Computed values

Calculations on WPt in Pmma, #51 with r²SCAN yield a mean atomic volume of 15.3 Å³/atom.
Calculations on HfSnS4 in Pc with PBEsol yield a mean atomic volume of 19.8 Å³/atom.
As measured, unstrained GaN (P63mc) has a volume of 11.52 Å³/atom (diffraction). With PBE, we obtain for gallium nitride (-0.5% equibiaxial strain in (0001)) a mean atomic volume of 11.8 Å³/atom.
Measurements on AgIn2 (I4/mcm) at ambient pressure find a volume of 22.17 Å³/atom (diffraction). With SevenNet-0 (machine-learned potential), we obtain for AgIn₂ in I4/mmm, #139 (P = 1.5 GPa) a mean atomic volume of 22.5 Å³/atom.
When CdTe (F-43m) is measured, the volume is 34.01 Å³/atom (diffraction). Calculations on cadmium telluride with WC yield a mean atomic volume of 34.4 Å³/atom.
When ZrZn2 (Fd-3m) is measured, the volume is 16.86 Å³/atom (diffraction). Calculations on C15 ZrZn₂ in Fd3̄m, #227 with LDA yield a mean atomic volume of 15.6 Å³/atom.
Measurements on LaN (Fm-3m) find a volume of 18.50 Å³/atom (diffraction). Calculations on rocksalt lanthanum nitride in Fm3̄m, #225 with PBE yield a mean atomic volume of 18.7 Å³/atom.
With PET-OMat-S (machine-learned potential), we obtain for CuPd₅P₂As₂ in Fmm2, #42 (+1.2% equibiaxial strain in (010)) a mean atomic volume of 18.2 Å³/atom.
With PET-OMAD-S (machine-learned potential), we obtain for HfPtGe₂ in Pmn2₁, #31 (+2% equibiaxial strain in (001)) a mean atomic volume of 17.6 Å³/atom.
With PBEsol, we obtain for Cd₅S₄Se in R3m, #160 (P = 6 GPa) a mean atomic volume of 23.4 Å³/atom.
Calculations on Si₂C₃ in R3m, #160 with rev-vdW-DF2 yield a mean atomic volume of 9.6 Å³/atom.
With SevenNet-l3i5 (machine-learned potential), we obtain for CoPt₂Ni₃Si₆ in P4mm, #99 (-1% equibiaxial strain in (001)) (remark: doubtful: it relaxed to a cell whose proportions differ from the given one's by over 8%) a mean atomic volume of 12.4 Å³/atom.